Q: What does r2SCAN meta-GGA give for Na$_{2}$SeO$_{4}$ (Fddd)?
A: The volume is 13.8 Å³/atom.
In experiments on it, the volume is 13.94 Å³/atom (diffraction).

Task: estimate the r2SCAN meta-GGA result for MnFeBe$_{4}$ (F-43m).
Answer: lead of parallel spins with both orders on one structure 69.3 meV per magnetic atom, change of the lead of parallel spins for each 1% more volume -1.85 meV per magnetic atom, excess volume of parallel spins over the opposed order -0.85 % and size of the moments with parallel spins over that in the opposed order 0.95

Q: What does r2SCAN meta-GGA give for K$_{3}$TaSe$_{6}$ (P-42m)?
A: The energy of formation is -1.01 eV/atom.

Task: estimate the r2SCAN meta-GGA result for KCoO2 (P41212).
Answer: volume 15.2 Å³/atom
Measurements on KCoO2 (P4/nmm) find a volume of 14.36 Å³/atom (diffraction).

Q: What does HSE06 hybrid DFT give for LiMnO$_{3}$ (C2/m)?
A: The net moment is 0.00 μB/atom.

Q: What does r2SCAN+U give for NaLiNi$_{2}$O$_{4}$ (C2/m) (remark: the crystal is unstable)?
A: The energy to give off O2 is 1.88 eV per molecule.

Task: estimate the DFT (PBE) result for PbI2 (Fd-3m).
Answer: volume 48.5 Å³/atom
In the lab, PbI2 (R-3m) shows a volume of 41.84 Å³/atom (diffraction).

Task: estimate the r2SCAN+rVV10 result for CsRbAu2I6 (I-4m2).
Answer: energy of formation -0.78 eV/atom

Task: estimate the r2SCAN+U result for CaMn$_{2}$O$_{4}$ (I4$_{1}$/amd).
Answer: net moment 0.00 μB/atom

Task: estimate the r2SCAN meta-GGA result for Zr$_{2}$Co$_{2}$PbTe (I-42d).
Answer: density 9.24 g/cm³, energy above competing phases -32 meV/atom and cohesive energy 4.84 eV/atom

Task: estimate the r2SCAN+U+rVV10 result for MnWBr$_{5}$ (C2/m).
Answer: volume 30.1 Å³/atom

Task: estimate the r2SCAN linear response, Monte Carlo result for BaMnBeP$_{2}$ (P4$_{2}$/mmc).
Answer: Néel temperature by linear response 625 K

Task: estimate the r2SCAN meta-GGA result for Be$_{2}$BrF$_{3}$ (Ima2).
Answer: energy of formation -2.91 eV/atom

Task: estimate the r2SCAN+rVV10 result for SnO(OH)$_{2}$ (P1).
Answer: energy of formation -1.42 eV/atom

Q: What does r2SCAN meta-GGA give for ScPd$_{2}$ (I4/mmm)?
A: The theoretical band gap is 0.00 eV.

Q: What does DFT (PBE) give for Na5Mn6As6 (Cmm2)?
A: The volume is 20.7 Å³/atom.